DFT results

According to r2SCAN, FeO(OH) (P1) has a maximum atomic magnetic moment μ_max of 3.85 μB, a Js of 0.00 T and an energy of the lowest non-ferromagnetic order relative to the ferromagnetic state of -226 meV per magnetic atom. In experiments on FeO(OH) (α (goethite), Pnma), the ordered moment is 4 μB (for Fe). In experiments on FeO(OH) (α, goethite, Pnma), the saturation magnetisation is 0.0025 T (298 K, approximate, weak ferromagnetism of antiferromagnet).
According to r2SCAN+U, the silver manganese oxide AgMnO3 (P-1, no. 2) has a maximum atomic magnetic moment μ_max of 2.58 μB, a Js of 0.42 T, a magnitude of the spin polarization at the Fermi level of 73 % and an energy of the lowest non-ferromagnetic order relative to the ferromagnetic state of 29 meV per magnetic atom.
At the r2SCAN+rVV10 level, Ba3TaS5 (P63/mcm) (remark: the magnetic order is undecided) shows a maximum atomic magnetic moment μ_max of 0.57 μB, a Js of 0.00 T, a magnitude of the spin polarization at the Fermi level of 0.0 % and an energy of the lowest non-ferromagnetic order relative to the ferromagnetic state of 0.0 meV per magnetic atom.
According to r2SCAN+U+rVV10, AgNiCl4 (P2/m) has a maximum atomic magnetic moment μ_max of 1.68 μB, a Js of 0.00 T and an energy of the lowest non-ferromagnetic order relative to the ferromagnetic state of -3 meV per magnetic atom.
At the r2SCAN+rVV10 level, the cobalt rhodium selenide Co2RhSe4 (Imma, no. 74) shows a maximum atomic magnetic moment μ_max of 2.03 μB, a Js of 0.00 T and an energy of the lowest non-ferromagnetic order relative to the ferromagnetic state of -146 meV per magnetic atom.
At the PBE+U level, cubic SrFeO3 shows a maximum atomic magnetic moment μ_max of 3.40 μB, a Js of 0.79 T, a magnitude of the spin polarization at the Fermi level of 63 % and an energy of the lowest non-ferromagnetic order relative to the ferromagnetic state of 70 meV per magnetic atom. As measured, it has an ordered moment of 2.7 μB (cubic perovskite, for Fe, 77 K, stoichiometric, helical order) and a saturation moment per atom of 0.7 μB (in a saturating field, 4 K, pulsed-field magnetization along [111]).
According to r2SCAN+U+rVV10, the manganese molybdenum chloride MnMoCl5 (C2221, no. 20) has a maximum atomic magnetic moment μ_max of 4.38 μB, a Js of 0.00 T and an energy of the lowest non-ferromagnetic order relative to the ferromagnetic state of -115 meV per magnetic atom.
At the r2SCAN+U level, the potassium chromium tin oxide KCrSnO4 (Pm, no. 6) shows a maximum atomic magnetic moment μ_max of 2.48 μB, a Js of 0.00 T and an energy of the lowest non-ferromagnetic order relative to the ferromagnetic state of -6 meV per magnetic atom.